Experiment gives ScPb2TaO6 (Fm-3m) a highest zone-centre phonon of 830 cm⁻¹ (Raman scattering). Within PET-OMat-S (machine-learned potential), ScPb2TaO6 in Amm2, No. 38 (remark: without LO-TO splitting) is found to have an ω_max(Γ) of 722 cm-1.

Within Stillinger-Weber (force field), an atomically thin sheet of ordered W0.5Mo0.5S2 (+2% in-plane uniaxial strain perpendicular to the shortest lattice vector) (remark: without LO-TO splitting) is found to have an ω_max(Γ) of 498 cm-1.